Calculated properties

| Formula | Symmetry | System | Method | Remark | Result | observed |
|---|---|---|---|---|---|---|
| 1T-PtSe₂ | - | - | PBE+D3(BJ) | - | atomic volume 20 Å³/atom | volume 20.18 Å³/atom (diffraction) |
| CaSrO4 | I422 | - | PBEsol+D3 | - | directionally averaged hole effective mass (harmonic mean) 1.121 m₀ | - |
| intermetallic Fe₁₁Ni | P-6m2 | fixed Ru₁₁Ni cell | PBE | - | mean NN distance 2.635 Å; ⟨dNN⟩ (Fe site, 12-fold coordination) 2.682 Å | - |
| Al₃As₂Sb | P3m1 | fixed Ga₃As₂Sb cell | PBE | - | computed minimum direct energy gap 0.557 eV | - |
| calcium tin zinc oxide (CaSn₂ZnO₄) | I4mm | biaxial ε∥ = +2%, (001) plane | HSE06@PBE | - | computed minimum direct energy gap 2.302 eV | - |
| strontium magnesium niobium oxide (Sr₃MgNb₂O₉) | P-3m1 | - | SevenNet-l3i5 (machine-learned potential) | - | lowest zone-centre optic mode frequency (negative when imaginary) -70.52 1/cm | - |
| Mn3ZnF8 | P-42m | -2.4% uniaxial strain along [001] | SevenNet-0 (machine-learned potential) | - | energy difference ΔE with respect to the unstrained lattice 2.326 meV/atom; uniaxial stress σ (positive in tension) -2.608 GPa | - |
| rock-salt InAs | Fm-3m | biaxial ε∥ = +1.6%, (111) plane | r2SCAN | - | atomic volume 23 Å³/atom | unstrained InAs (F-43m): volume 27.79 Å³/atom (diffraction) |
| strontium tin oxide (SrSnO₃) | Imma | pressurized to 2.5 GPa | PBEsol+D3 | doubtful: it includes the strain energy of another functional's geometry | enthalpy relative to the Pm-3m phase -42.83 meV/atom | - |
| SiC | P63/mmc | at 2 GPa | GFN1-xTB (tight binding) | - | computed band gap 1.0 eV | SiC (6H, P63mc) at ambient pressure: band gap 3.0 eV (300 K) |
| WC-type CrC | - | biaxial ε∥ = -1%, (0001) plane | PBEsol | - | lowest zone-centre optic mode frequency (negative when imaginary) 591.4 1/cm | - |
| molybdenum sulfide (MoS₂) | - | two-dimensional structure, biaxially strained in plane by +1.2% | PBE | - | IP 5.9 eV | - |
| lithium silver selenide (LiAgSe) | P4/nmm | biaxial ε∥ = +2%, (001) plane | PBEsol | - | energy difference ΔE with respect to the unstrained lattice 3.628 meV/atom; average of the two in-plane principal stresses (tension taken as positive) 1.624 GPa | - |
| ordered Si₁.₅Sn₀.₅C | I-4m2 | pressurized to 5 GPa | PBEsol | - | density of states N(E) averaged over approximately EF ± 0.2 eV 0.261 states/eV per atom | - |
| cobalt nickel oxide (CoNiO₂) | R-3m | -0.75% axial strain in the [0001] direction | PBEsol | - | density of states N(E) averaged over approximately EF ± 0.2 eV 0.631 states/eV per atom; Fermi velocity averaged over the Fermi surface 1.379 10⁵ m/s; DOS spin polarization near EF -99.33 %; largest atomic spin magnetic moment 2.306 Bohr magnetons; energy difference ΔE with respect to the unstrained lattice 0.325 meV/atom; uniaxial stress σ (positive in tension) -1.144 GPa | - |
| intermetallic Li₂CdPb | Fm-3m | - | PBEsol | - | ρ 7.247 g/cm³; mean NN distance 2.917 Å; lattice parameter a 6.736 Å; ⟨dNN⟩ (Pb site, 8-fold coordination) 2.917 Å | a = 6.69 Å (diffraction) |
| magnesium cadmium zinc sulfide (MgCd₂ZnS₄) | P3m1 | - | SevenNet-0+D3(BJ) (machine-learned potential) | - | lowest zone-centre optic mode frequency (negative when imaginary) 36.40 1/cm | - |
| Ga₃Al₃AsP₅ | P1 | pressurized to 1.5 GPa | HSE06@PBE | - | computed minimum direct energy gap 2.287 eV | - |
| intermetallic TaSn | P6₃/mmc | - | PET-OMAD-S (machine-learned potential) | - | lowest zone-centre optic mode frequency (negative when imaginary) -74.06 1/cm | - |
| Sn₂PbSiGe₄ | Pm | - | PBEsol | - | atomic volume 27 Å³/atom | - |
| B1 InN | - | - | PBEsol | - | atomic volume 12 Å³/atom | InN (P63mc): volume 15.39 Å³/atom (diffraction) |
| hexagonal MoP | - | biaxial ε∥ = -1%, (10-10) plane | PBE | - | lowest zone-centre optic mode frequency (negative when imaginary) 401.7 1/cm | - |
| lead tin telluride (PbSn₄Te₅) | I4/mmm | +2% axial strain in the [100] direction | rSCAN | - | atomic volume 33 Å³/atom | - |
| zirconium tantalum carbide (Zr₃TaC₄) | Pm-3m | - | LDA | doubtful: it includes the strain energy of another functional's geometry | formation energy per atom -0.9 eV per atom | - |